Calculated properties

crystal; space group; case; functional; remark; result; lab value
rock-salt SnTe; Fm-3m; -; MACE-MPA-0 (machine-learned potential); -; cell volume per atom 33 Å³/atom; volume 31.55 Å³/atom (diffraction)
Mg2Eu; P63/mmc; -; GGA-PBEsol; -; cell volume per atom 28 Å³/atom; volume 30.40 Å³/atom (diffraction)
cubic BaAu4Bi; F-43m, cubic; Ag dopant on an Au site, 1 of 16 replaced; r²SCAN; -; substitution energy 0.1 eV; -
orthorhombic ordered Ba2.5Sr0.5TaN3; Amm2, orthorhombic; -; HSE06; doubtful: the cell and its end members may not have kept one structure; energy relative to the composition-weighted average of Sr3TaN3 and Ba3TaN3 in their Cmcm forms 13.17 meV per atom; -
ZnCuO2; P4/mmm; -; GGA-PBEsol; -; bulk modulus B 196 GPa; -
monoclinic Fr4HgAsP; P21/m, monoclinic; -; PET-MAD-S 1.6 (machine-learned potential); -; cell volume per atom 47 Å³/atom; -
orthorhombic Cs2CdS2; Ibam, orthorhombic; neutral native S interstitial, 50-atom supercell, elemental reference states; rMS-RPBEl; doubtful: it includes the strain energy of another functional's geometry; formation energy 0.6 eV; -
orthorhombic TlPbBr3; Cmcm, orthorhombic; -; HSE06; -; theoretical minimum direct band gap 3.414 eV; -
TaW2Mo2; R-3m; Hf substituting for W, 1 in 14; r2SCAN+D3(BJ)-ATM; -; density of states within about 0.4 eV of the Fermi energy 0.422 states/eV per atom; -
Zr3NbN4; R-3m; (11-20) surface, 8.0 Å film; r²SCAN; -; "nearest-neighbor distance averaged over all atoms 2.157 Å; slab thickness d between the centres of the outermost atoms 6.294 Å; min. internuclear distance 2.062 Å"; -
ScRu2Bi; Fm-3m; (110) surface, 9.1 Å film; PBEsol+DMFT; -; "largest screened d-shell local moment in the paramagnetic phase 0.130 Bohr magnetons; max. instantaneous d moment 1.450 Bohr magnetons; quasiparticle mass enhancement 1/Z 1.164"; -
tetragonal LaYBi(100); P4/nmm, tetragonal; film thickness 6.9 Å; HSE06; doubtful: it includes the strain energy of another functional's geometry; surface energy γ 0.9 J m-2; -